First-principles data

formula & space group & case & method & remark & result & observed \\
\hline
monoclinic Mg₃Pb₃S₄Se₂ & No. 5 & neutral Se_S (3-fold site), calculated in a cell of 36 atoms & GGA-PBEsol & - & calculated largest energy gap near the Fermi level 0.970 eV; calculated ε(lowest unoccupied) − ε(highest occupied) 0.970 eV & - \\
triclinic Pb₄Sn₂Se₃Te₃ & No. 1 & neutral Cuᵢ, calculated in a cell of 24 atoms & HSE & - & calculated largest energy gap near the Fermi level 0.399 eV; calculated ε(lowest unoccupied) − ε(highest occupied) 0.000 eV & - \\
monoclinic Ga₄Al₄NP₇ & No. 8 & - & TPSS & - & calculated largest energy gap near the Fermi level 0.365 eV; calculated ε(lowest unoccupied) − ε(highest occupied) 0.365 eV & - \\
rhombohedral Ga₇P₃As₄ & No. 146 & - & PBEsol+D3(BJ) & - & calculated largest energy gap near the Fermi level 1.129 eV; calculated ε(lowest unoccupied) − ε(highest occupied) 1.129 eV & - \\
rhombohedral Al₄NP₃ & No. 160 & Sb_P (site 3 of 3), substitution level 1/12 & HSE & - & calculated largest energy gap near the Fermi level 0.383 eV; calculated ε(lowest unoccupied) − ε(highest occupied) 0.383 eV & - \\
monoclinic InAl₅P₂As₄ & No. 6 & Pb_In, substitution level 1/4 & HSE & - & calculated largest energy gap near the Fermi level 1.207 eV; calculated ε(lowest unoccupied) − ε(highest occupied) 0.000 eV & - \\
CuPS3 & P42/mnm & - & r2SCAN+D3(BJ)-ATM & - & calculated largest energy gap near the Fermi level 1.405 eV; calculated ε(lowest unoccupied) − ε(highest occupied) 1.405 eV & band gap = 2.2 eV (298 K, UV-vis diffuse reflectance) \\
monoclinic Li₂SnGeS₄ & No. 8 & - & TASK & - & calculated largest energy gap near the Fermi level 2.881 eV; calculated ε(lowest unoccupied) − ε(highest occupied) 2.881 eV & - \\
FrMnO6At & P312 & neutral Fr interstitial, 27-atom cell & HSE & not the ground state; doubtful & calculated largest energy gap near the Fermi level 1.089 eV & - \\
monoclinic AlSCl & No. 11 & Zn_Al, substitution level 1/8 & rVV10 & - & calculated largest energy gap near the Fermi level 3.290 eV; calculated ε(lowest unoccupied) − ε(highest occupied) 0.115 eV & - \\
monoclinic InGa₄As₅ & No. 8 & neutral v_As (site 3 of 5), calculated in a cell of 30 atoms & HSE03 & doubtful: a missing or small moment may come from starting with too little spin, or none & calculated largest energy gap near the Fermi level 0.215 eV; calculated ε(lowest unoccupied) − ε(highest occupied) 0.000 eV; net magnetic moment of the simulation cell (spin only) 0.000 μ_B; highest spin moment of any atom 0.000 μ_B & Ga0.8In0.2As (alloy, F-43m): band gap = 1.13 eV (film, 300 K, direct, epitaxial single crystal on (100) GaAs, n = 1e17 to 1e18 cm-3, electroreflectance) \\
two-layer pseudowollastonite (CaSiO₃) & - & Y_Ca (site 2 of 2), substitution level 1/6 & GGA-PBEsol & - & calculated largest energy gap near the Fermi level 4.523 eV; calculated ε(lowest unoccupied) − ε(highest occupied) 0.000 eV & - \\
monoclinic ScInAlN₃ & No. 10 & Sn_Al, substitution level 1/4 & optB88-vdW & - & calculated largest energy gap near the Fermi level 0.354 eV; calculated ε(lowest unoccupied) − ε(highest occupied) 0.000 eV & - \\
rock-salt KBr & No. 225 & - & GW (G₀W₀@r2SCAN) & - & calculated largest energy gap near the Fermi level 6.950 eV; calculated ε(lowest unoccupied) − ε(highest occupied) 6.950 eV & band gap = 7.4 eV \\
orthorhombic MgSn₂O₅ & No. 36 & neutral v_Sn (site 2 of 2), calculated in a cell of 32 atoms & GW (G₀W₀@r2SCAN) & - & calculated largest energy gap near the Fermi level 3.784 eV; calculated ε(lowest unoccupied) − ε(highest occupied) 3.784 eV & - \\
CuGaSi2O6 & R3 & neutral Cu-on-Si antisite (site 1 of 2), 40-atom cell & DD-PBE0 & - & calculated largest energy gap near the Fermi level 2.052 eV; net magnetic moment of the simulation cell (spin only) 3 μ_B; highest spin moment of any atom 0.662 μ_B & - \\